ordered Mg₀.₂₅Cd₀.₇₅Te (#156) by DFT (PBE) => VRH shear modulus G 12.61 GPa, Hill-averaged Young's modulus 33.77 GPa, single-crystal elastic constant C11 52.83 GPa, single-crystal elastic constant C12 28.49 GPa, single-crystal elastic constant C13 22.63 GPa
AsRbTe₂ (#127) by DFT-LDA => density of states within about 0.2 eV of the Fermi energy 0.692 states/eV per atom
ordered W₀.₅Mo₀.₅S₂, freestanding sheet, under an in-plane biaxial strain of +4% by optB88-vdW (remark: without LO-TO splitting) => top zone-centre optical mode 419 cm⁻¹
Pd₅B (palladium boride) (#139), under uniaxial strain of +1.2% in the [110] direction by PET-OMAD-S (machine-learned potential) => cell volume per atom 13.7 Å3/atom
L21 Co₂GeMn by r2SCAN meta-GGA => E_f -0.31 eV/atom; vs experiment: formation enthalpy = -126.4 kJ/mol (powder, 298 K, high-temperature direct synthesis calorimetry)
ordered Ge₀.₉Si₀.₁ (#119) by PET-OMat-S (machine-learned potential) => cell volume per atom 23.5 Å3/atom
Fe₃O₅ (iron oxide) (#38), strained +4.5% in shear between [010] and [100] by DFT (PBE) (remark: doubtful) => density of states within about 0.4 eV of the Fermi energy 0.727 states/eV per atom
ordered BaZr₀.₅Ti₀.₅O₃ (#25) by DFT (PBE) => electron effective mass m* 0.73 m_e